crystal & space group & theory & result & measured \\
\hline
Sr3SiO & Pnma & hybrid DFT (HSE06) & calculated least direct gap 0.76 eV & band gap = 0.84 eV (powder, diffuse reflectance) \\
Mn2GeO6 & P42/mnm & hybrid DFT (HSE06) & calculated least direct gap 2.23 eV & - \\
Cu2CdSiS4 & P-1 & hybrid DFT (HSE06) & calculated least direct gap 2.39 eV & Cu2CdSiS4 (Pmn21): optical gap = 2.52 eV (at an unstated temperature, by diffuse reflectance spectroscopy) \\
spinel MgRh2O4 & Fd-3m & hybrid DFT (HSE06) & calculated least direct gap 3.10 eV; calculated band gap with spin-orbit coupling 3.12 eV & - \\
Ba3H2Si2O6 & Pmn21 & hybrid DFT (HSE06) & calculated least direct gap 6.58 eV & - \\
LiAsTeO6 & R3 & r²SCAN+rVV10 & calculated least direct gap 3.87 eV & - \\
B-ditantalum pentoxide & C2/c & hybrid DFT (HSE06) & calculated least direct gap 4.92 eV; calculated band gap with spin-orbit coupling 4.68 eV & Ta2O5 (Amm2): band gap = 4.0 eV (powder, diffuse reflectance); Ta2O5 (phase not stated): band gap = 3.85 eV (crystalline) \\
Ba8Bi2O11 & P-1 & DFT (r2SCAN) & calculated least direct gap 3.27 eV & - \\
Ba2AuBi & Fm-3m & r²SCAN+rVV10 & calculated least direct gap 1.05 eV & - \\
Al2SbAs & I-42d & HSE06+D3 & calculated least direct gap 1.77 eV; calculated band gap with spin-orbit coupling 1.62 eV; density 4.17 g/cm³; energy above competing phases 17 meV/atom & - \\
AgInSi2O6 & C2/c & DFT (r2SCAN) & calculated least direct gap 2.55 eV & - \\
RaSi5PN9 & Cm & hybrid DFT (HSE06) & calculated least direct gap 5.57 eV; calculated band gap with spin-orbit coupling 5.32 eV & - \\
SrAcMgO2(AsO4) & Pnma & hybrid DFT (HSE06) & calculated least direct gap 4.02 eV; calculated band gap with spin-orbit coupling 3.98 eV & - \\
SrFeO4 (strontium ferrate(VI)) & I41/a & hybrid DFT (HSE06) & calculated least direct gap 3.08 eV & - \\
BaReF6 & R-3m & hybrid DFT (HSE06) & calculated least direct gap 5.90 eV & - \\
InGa3Te4 & P3 & hybrid DFT (HSE06) & calculated least direct gap 1.55 eV & - \\
BiO(NO3) (bismuthyl nitrate) & Pcca & hybrid DFT (HSE06) & calculated least direct gap 4.14 eV; calculated band gap with spin-orbit coupling 3.45 eV & - \\
Ca3ZnO4 & P3121 & hybrid DFT (HSE06) & calculated least direct gap 4.42 eV & - \\
AgBi4ReO10 & P-1 & hybrid DFT (HSE06) & calculated least direct gap 2.42 eV; calculated band gap with spin-orbit coupling 2.07 eV; density 9.14 g/cm³ & - \\
Ca2HfTiO6 & P21/c & hybrid DFT (HSE06) & calculated least direct gap 3.84 eV; calculated band gap with spin-orbit coupling 3.81 eV & - \\
Sr4Bi2Te & I-42d & r²SCANh & calculated least direct gap 1.85 eV; calculated band gap with spin-orbit coupling 1.38 eV; density 5.76 g/cm³; energy above competing phases -16 meV/atom & - \\
LuBiO4 & P4/nbm & hybrid DFT (HSE06) & calculated least direct gap 2.18 eV; calculated band gap with spin-orbit coupling 2.16 eV & - \\
tetragonal strontium hafnium oxide & I4/mcm & hybrid DFT (HSE06) & calculated least direct gap 5.78 eV & SrHfO3 (Pnma): band gap = 6.1 eV (film, spectroscopic ellipsometry) \\
BaCa2Te3 & P-3m1 & hybrid DFT (HSE06) & calculated least direct gap 2.77 eV; calculated band gap with spin-orbit coupling 1.74 eV & - \\
Na5TlCo2Hf2V6O24 & C2 & hybrid DFT (HSE06) & calculated least direct gap 3.64 eV & - \\
BaLuGaSe4 & Pnma & r²SCAN+rVV10 & calculated least direct gap 2.41 eV & - \\
CH3NH3TlGe2Cl6 & P1 & hybrid DFT (HSE06) & calculated least direct gap 3.40 eV & - \\
OsSbP & P21/c & hybrid DFT (HSE06) & calculated least direct gap 1.23 eV; calculated band gap with spin-orbit coupling 0.98 eV & - \\
V2O5 & I4/m & DFT (r2SCAN) & calculated least direct gap 2.33 eV & V2O5 (Pmmn): smallest direct gap = 2.3 eV (powder, diffuse reflectance) \\
MgFe5O9 & P-1 & hybrid DFT (HSE06) & calculated least direct gap 1.79 eV; density 4.94 g/cm³; energy above competing phases 83 meV/atom & - \\
Zr(TeO3)2 & P21/c & hybrid DFT (HSE06) & calculated least direct gap 4.99 eV & - \\
Mg2CdAs2 & Ibca & hybrid DFT (HSE06) & calculated least direct gap 1.42 eV; calculated band gap with spin-orbit coupling 1.33 eV & - \\